DFT-r2SCAN gives MgHo₂Ge₂ in P4/mbm a volume of 21.8 Å³/atom.

r2SCAN+rVV10 gives the (110) surface of KRbTe in P4/nmm a surface energy of 0.29 J/m2.

DFT-r2SCAN gives LaPtI in P-3m1 a bulk modulus of 18 GPa.

DFT-r2SCAN predicts that Cu3TiTe4 in P-43m has an energy of formation of -0.40 eV/atom.

r2SCAN, harmonic predicts that NiScH₄ in Cmc2₁ has a lowest optical phonon at Γ (negative if imaginary) by r2SCAN of 111 cm⁻¹, a highest phonon at Γ without the LO shift by r2SCAN of 1913 cm⁻¹, a lowest phonon among the waves that double the cell (negative if imaginary) by r2SCAN of 73 cm⁻¹, a most imaginary phonon (negative, or 0 if there is none) by r2SCAN of 0 cm⁻¹, a top of the phonon spectrum by r2SCAN of 1931 cm⁻¹ and a mean phonon frequency by r2SCAN of 765 cm⁻¹.

DFT-r2SCAN predicts that the (001) surface of GaLaSrO₄ in Cmcm has a surface energy of 1.14 J/m2.

DFT-HSE06 predicts that Sc2O2Se in P-3m1 (temperature: 300) has a lattice thermal conductivity along c at 300 K by the Boltzmann equation in HSE06 of 10.26 W/(m K).

DFT-r2SCAN predicts that the (110) surface of CdSc₃N in Pm-3m has a surface energy of 1.85 J/m2.

DFT-r2SCAN gives the (121) surface of MnAl4 in I4/m a work function of 4.15 eV.

DFT-r2SCAN predicts that MgCaBaP₂ in Cmc2₁ has an electron-phonon coupling λ with 0.1 holes per atom in r2SCAN of 0.22, a logarithmic mean energy of the phonons that couple with 0.1 holes per atom in r2SCAN of 16.9 meV, a superconducting temperature by anisotropic theory with 0.1 holes per atom in r2SCAN of 0.0 K and a superconducting temperature with 0.1 holes per atom in r2SCAN of 0.0 K.

DFT-r2SCAN gives CdZn4O5 in Cmc21 (remark: without LO-TO splitting) a top optical phonon of 550 cm-1.

DFT-HSE06 gives In₅AgTe₈ in P-42m a theoretical least direct gap of 1.13 eV, a theoretical band gap with spin-orbit coupling of 0.92 eV, a density of 5.62 g/cm³ and an energy above competing phases of -1 meV/atom. Measurements on it find a band gap of 1.11 eV (optical). Measurements on In5AgTe8 (alloy, I-42m) find a band gap of 0.99 eV (UV-vis absorption).

DFT-r2SCAN predicts that the (11-20) surface of Ti₅BSb₃ in P6₃/mcm has a work function of 4.32 eV.

HSEsol predicts that HgMgSe₂ in I-42d has a static permittivity of 11.1.

r2SCAN+D4 predicts that Ce2PH4 in R-3m (remark: the magnetic order is undecided) has a net moment of 0.14 μB/atom.

Boltzmann equation in r2SCAN, with Hg's mass set to 112.4 predicts that Hg₂Ge₂AsP₃ in C2 (temperature: 300, mass of: Hg, mass: 112.4) (remark: without scattering by electrons) has a lattice thermal conductivity along b at 300 K by the Boltzmann equation in r2SCAN, with one element's mass changed of 2.90 W/(m K) and a lattice thermal conductivity along c at 300 K by the Boltzmann equation in r2SCAN, with one element's mass changed of 3.16 W/(m K).

Eliashberg theory (on r2SCAN's linear response, with PBEsol's spin-orbit correction) gives TaTe₃ in Cmcm a product of λ and the phonons' mean square energy in r2SCAN, with any correction for spin-orbit coupling of 80 meV² and a logarithmic mean energy of the phonons that couple in r2SCAN, with any correction for spin-orbit coupling of 10.8 meV.

DFT-r2SCAN gives ZnTaO3 in P-31m a density of 6.28 g/cm³, an energy above competing phases of 119 meV/atom and a cohesive energy of 5.98 eV/atom.

DFT-HSE06 gives Mo₂ScO₆ in P2₁/c an energy of formation of -2.39 eV/atom.

DFT-r2SCAN gives SrLiAs in Pnma a theoretical least direct gap of 1.50 eV.

DFT-HSE06 gives GdThTe6 in Amm2 a theoretical band gap of 0.00 eV.

r2SCAN+rVV10 predicts that Mo₂Te₃Se in P3m1 has a net moment of 0.00 μB/atom.

r2SCAN+rVV10 gives PtSiSb in Pbca a net moment of 0.00 μB/atom.

Boltzmann equation in r2SCAN gives In2Ti2O7 in C2/m a share of the lattice thermal conductivity that is tunnelling between modes at 300 K by the Boltzmann equation in r2SCAN of 6.47 %, a ratio of the lattice thermal conductivity in r2SCAN at 300 K in the best direction to that in the worst of 1.12, a lattice thermal conductivity in r2SCAN at 300 K in the worst direction of 5.81 W/(m K), a mean width of the phonons, as a share of their frequency, in r2SCAN at 300 K of 3.2 % and a mean lattice thermal conductivity at 300 K by the Boltzmann equation in r2SCAN of 6.13 W/(m K).

G0W0 from r2SCAN gives Sm₂H₄Se in R-3m (remark: 4f levels left out) a theoretical least direct gap by G0W0, before the exciton of 2.84 eV.

DFT-r2SCAN predicts that Sn₇Ti₃O₂₀ in Cmmm has a lattice thermal conductivity in its best direction at 300 K by the Boltzmann equation in r2SCAN of 18.67 W/(m K).

DFT-r2SCAN gives stannite GaZn₂CuS₄ a lattice thermal conductivity along a at 300 K by the Boltzmann equation in r2SCAN of 15.75 W/(m K), a lattice thermal conductivity along b at 300 K by the Boltzmann equation in r2SCAN of 15.75 W/(m K), a lattice thermal conductivity along c at 300 K by the Boltzmann equation in r2SCAN of 16.87 W/(m K), a free path beyond which half of the heat is carried at 300 K by the Boltzmann equation in r2SCAN of 308.7 nm, a mean lattice thermal conductivity with one isotope of each element at 300 K by the Boltzmann equation in r2SCAN of 16.36 W/(m K) and a share of the heat-carrying phonons' scattering that is by four-phonon collisions at 300 K by the Boltzmann equation in r2SCAN of 15.0 %.

r2SCAN, harmonic predicts that Ga₂BaSe₄ in Cccm has a lowest optical phonon at Γ (negative if imaginary) by r2SCAN of 35 cm⁻¹, a highest phonon at Γ without the LO shift by r2SCAN of 289 cm⁻¹, a lowest phonon among the waves that double the cell (negative if imaginary) by r2SCAN of 23 cm⁻¹, a most imaginary phonon (negative, or 0 if there is none) by r2SCAN of 0 cm⁻¹, a top of the phonon spectrum by r2SCAN of 289 cm⁻¹ and a mean phonon frequency by r2SCAN of 141 cm⁻¹.

Boltzmann equation in r2SCAN, with Zn's mass set to 112.4 gives Mg5ZnO6 in C2/m (temperature: 300, mass of: Zn, mass: 112.4) a share of the heat-carrying phonons' scattering that is by four-phonon collisions at 300 K by the Boltzmann equation in r2SCAN, with one element's mass changed of 10.3 %, a free path beyond which half of the heat is carried at 300 K by the Boltzmann equation in r2SCAN, with one element's mass changed of 58.8 nm, a lattice thermal conductivity along a at 300 K by the Boltzmann equation in r2SCAN, with one element's mass changed of 15.48 W/(m K), a lattice thermal conductivity along b at 300 K by the Boltzmann equation in r2SCAN, with one element's mass changed of 15.03 W/(m K) and a lattice thermal conductivity along c at 300 K by the Boltzmann equation in r2SCAN, with one element's mass changed of 14.94 W/(m K).

DFT-r2SCAN predicts that Pt₂Y in Fd-3m has a volume of 18.6 Å³/atom. Experimentally, Pt2Y (Fd-3m) has a volume of 18.12 Å³/atom (diffraction).

r2SCAN+rVV10 predicts that KBaSb in P-62m has a bulk modulus of 25 GPa.

r2SCAN+D4 gives NO₃Br in P2₁2₁2₁ a density of 2.97 g/cm³ and an energy above competing phases of 40 meV/atom.